According to DFT (PBE), Fe20W3C6 (space group Fm-3m) has a volume of 10.0 Å³ per atom.
At the PBE+D3 level, ordered In0.5Ga0.5AlO3 (space group Cm) (-2% strain applied along the [100] axis) shows an electron effective mass of 0.27 electron masses.
According to MACE-MPA-0 (machine-learned potential), Al2BiLaO6 (space group P4/mmm) has a volume of 11.1 Å³ per atom.
At the r2SCAN meta-GGA level, YCo2Si2 (space group I4/mmm) shows a density of states within about 0.2 eV of the Fermi level of 0.430 states/eV per atom.
At the MACE-MPA-0+D3(BJ) (machine-learned potential) level, NaOH (space group Pbcm) (biaxial ε∥ = +1.5%, (010) plane) (remark: doubtful: it relaxed to a cell whose proportions differ from the given one's by over 8%) shows a volume of 10.0 Å³ per atom. When unstrained NaOH (P21/m) is measured, the volume is 10.98 Å³/atom (diffraction).
According to r2SCAN meta-GGA, Nb2O5 (space group P2/m) (remark: doubtful: it includes the strain energy of another functional's geometry) has an energy relative to the Pmmn structure of 19.66 meV/atom.
At the LDA (VWN) level, Cd3S2Se (space group Cm) shows a computed smallest direct gap of 0.660 eV.
According to SevenNet-l3i5 (machine-learned potential), Al3Ta2C4 (space group P63/mmc) has an elastic constant C44 of 72.14 GPa, a Poisson's ratio (Hill average) of 0.360, a longitudinal speed of sound in a polycrystal of 6.036 km/s, a transverse speed of sound in a polycrystal of 2.824 km/s and an elastic Debye temperature of 421.3 K.
At the RPBE level, ordered Ca0.5Sr0.5TiO3 (space group P4/mmm) shows a computed band gap of 1.96 eV.
At the MACE-MPA-0 (machine-learned potential) level, PtNbSi (space group F-43m) (remark: without LO-TO splitting) shows a highest zone-center phonon of 240 cm⁻¹.
According to rVV10, ordered SnS0.5Te0.25Se0.25 (space group Pm) has a shortest distance from S to its first shell of neighbours of 2.679 Å and a longest distance from S to its first shell of neighbours of 2.728 Å.
According to DFT (PBEsol), B20 MnSi has a density of states within about 0.2 eV of the Fermi level of 0.674 states/eV per atom, a spin polarisation near the Fermi level of -38.36 % and a largest spin moment on one atom of 0.923 μB. When MnSi (P213) is measured, the ordered moment is 0.4 μB (B20, for Mn, approximate, helical ordered state).